Q: What does MS0 give for tetragonal Ti₃Si₃Mo₂Ru₄ (I4/mmm, no. 139)?
A: The volume per atom is 13.7 Å³ per atom.

Q: What does vdW-DF3-opt1 give for tetragonal intermetallic Ta₃TiW₄ (P4/mmm, no. 123)?
A: The E_form is -0.06 eV atom⁻¹.

Task: estimate the r2SCAN meta-GGA result for orthorhombic ordered Ge₀.₇₅Si₀.₂₅ (Pmma, no. 51) (+1.5% biaxial strain parallel to (010)).
Answer: length of lattice vector a 4.029 angstrom, cell length b 3.947 angstrom, unit-cell parameter c 11.36 angstrom, crystallographic density Dx 4.523 g/cm³, average nearest-neighbor distance ⟨dNN⟩ 2.434 angstrom and shortest Si–X distance (X in the first shell) 2.419 angstrom

Q: What does optB88-vdW give for CsRbH2 (R3m)?
A: The C13 is 4.08 GPa, the C33 is 31.19 GPa, the C44 is 7.31 GPa, the polycrystalline Poisson's ratio ν (Hill average) is 0.230, the polycrystalline longitudinal elastic wave velocity vl is 2.680 km s⁻¹ and the S-wave velocity of the polycrystalline material is 1.587 km s⁻¹.

Task: estimate the DFT (PBEsol) result for orthorhombic ordered Hg₀.₂₅Mg₀.₇₅S₀.₂₅Te₀.₇₅ (Amm2, no. 38).
Answer: lowest zone-center optical phonon frequency (negative if imaginary) 20.95 cm^-1

Task: estimate the DFT (PBEsol) result for tetragonal ordered Cs₁.₅Rb₀.₅Te (P4̄m2, no. 115) (ε_biax = +1.5% in the (001) plane, all other strains zero).
Answer: E_strained − E_unstrained 2.007 meV per atom and mean in-plane stress σ∥ (positive = tensile) 0.378 GPa

Task: estimate the DFT (PBEsol) result for cubic intermetallic Pd₂AlSn₃ (Pn3̄m, no. 224).
Answer: Debye temperature ΘD from the average sound velocity 229.0 K

Q: What does r2SCAN meta-GGA give for tetragonal ordered Sn₀.₂₅Si₀.₂₅Ge₀.₅ (P4̄m2, no. 115) (-2.25% biaxial strain parallel to (001))?
A: The calculated smallest direct gap is 0.480 eV.

Q: What does BLYP+SOC give for orthorhombic Fr₂Cs₂CuBr₃ (francium cesium copper bromide) (Cmmm, no. 65)?
A: The E_form is -1.36 eV atom⁻¹.

Q: What does HSE06 hybrid DFT give for L12 Ni3Fe (Pm-3m) (remark: without LO-TO splitting)?
A: The highest optical phonon frequency at Γ is 301 cm^-1.

Q: What does r²SCAN+rVV10 give for ZrNbMn2 (P4/mmm)?
A: The volume per atom is 15.0 Å³ per atom.

Task: estimate the DFT (PBEsol) result for ScPtNiSn (F-43m).
Answer: DOS within ~0.2 eV of EF 0.584 states/eV per atom, average electron speed at the Fermi level 4.554 10⁵ m/s, G_Hill 29.07 GPa, VRH Young's modulus 82.04 GPa, C11 163.9 GPa and C12 148.8 GPa

Task: estimate the RPA@PBEsol result for FeAlH6 (R-3) (remark: doubtful: it includes the strain energy of another functional's geometry).
Answer: E_form 0.26 eV atom⁻¹

Task: estimate the DFT (PBEsol) result for VIr2Zn (P4/mmm).
Answer: incompressibility 252 GPa

Task: estimate the SevenNet-l3i5 (machine-learned potential) result for hexagonal intermetallic Ti₅In (P6̄2m, no. 189) (ε_biax = +1% in the (0001) plane, all other strains zero).
Answer: lowest zone-center optical phonon frequency (negative if imaginary) 50.78 cm^-1

Q: What does DFT-LDA give for Y2SbSe (P4/mmm) (remark: without LO-TO splitting)?
A: The highest optical phonon frequency at Γ is 220 cm^-1.

Q: What does HSE06+D3(BJ) give for YFClI (R3m)?
A: The E_form is -2.98 eV atom⁻¹.

Task: estimate the rev-vdW-DF2 result for K2Na2HfTe4 (C222) (remark: doubtful).
Answer: CBM effective mass 1.14 m_0

Task: estimate the mBEEF result for tetragonal W₂ZnSi₃ (tungsten zinc silicide) (P4mm, no. 99).
Answer: DOS within ~0.2 eV of EF 0.612 states/eV per atom

Task: estimate the DD-RSH-CAM result for trigonal Mg₂Sc₂S₂Se₃ (P3̄m1, no. 164).
Answer: calculated smallest direct gap 3.276 eV

Task: estimate the SOGGA11 result for tetragonal Cu₄As (copper arsenide) (I4/m, no. 87) (remark: without LO-TO splitting).
Answer: highest optical phonon frequency at Γ 195 cm^-1

Task: estimate the AFQMC result for cubic perovskite RbCaCl₃.
Answer: cohesive energy (E_coh) 3.923 eV atom⁻¹

Task: estimate the DFT (PBEsol) result for orthorhombic BaMgSe₂ (barium magnesium selenide) (Cmcm, no. 63).
Answer: E_form -1.63 eV atom⁻¹

Q: What does PET-OMat-S+D3(BJ) (machine-learned potential) give for CuGa3P2Te2 (P-4m2)?
A: The G_Hill is 33.10 GPa, the VRH Young's modulus is 85.20 GPa, the C11 is 113.4 GPa, the C12 is 34.64 GPa, the C13 is 51.86 GPa and the C33 is 96.23 GPa.

Q: What does Stillinger-Weber (force field) give for orthorhombic HgSe (mercury selenide) (Cmc2₁, no. 36)?
A: The volume per atom is 28.1 Å³ per atom.
In the lab, HgSe (F-43m) shows a volume of 28.07 Å³/atom (diffraction).

Q: What does r2SCAN meta-GGA give for La2Ba2S3OCl2 (Pm)?
A: The CBM effective mass is 0.66 m_0.

Q: What does DFT-LDA give for orthorhombic Sc₄Se₃SCl₄ (Fmm2, no. 42) (-1% biaxial strain parallel to (001))?
A: The E_strained − E_unstrained is 2.120 meV per atom and the mean in-plane stress σ∥ (positive = tensile) is -1.528 GPa.

Q: What does PET-OMAD-S (machine-learned potential) give for triclinic CaMg₃Bi₂N₆ (calcium magnesium bismuth nitride) (P1, no. 1)?
A: The E_form is -0.20 eV atom⁻¹.

Q: What does HSE12s+SOC give for cubic LiAg₂Si (lithium silver silicide) (Fm3̄m, no. 225)?
A: The DOS within ~0.2 eV of EF is 0.213 states/eV per atom and the average electron speed at the Fermi level is 12.42 10⁵ m/s.

Task: estimate the LAK result for tetragonal intermetallic BaCuSn₃ (I4mm, no. 107).
Answer: DOS within ~0.4 eV of EF 0.257 states/eV per atom

Q: What does MACE-MPA-0 (machine-learned potential) give for tetragonal intermetallic Ni₃ZnAl₂ (P4/mmm, no. 123)?
A: The G_Hill is 56.71 GPa, the VRH Young's modulus is 151.7 GPa, the C11 is 183.7 GPa, the C12 is 141.8 GPa, the C13 is 142.3 GPa and the C33 is 179.3 GPa.

Task: estimate the AM05+SOC result for tetragonal intermetallic RuAl₂ (I4/mmm, no. 139) (uniaxial [001] strain of +2.25%).
Answer: E_strained − E_unstrained 4.470 meV per atom and axial stress under uniaxial loading (tensile positive) 4.568 GPa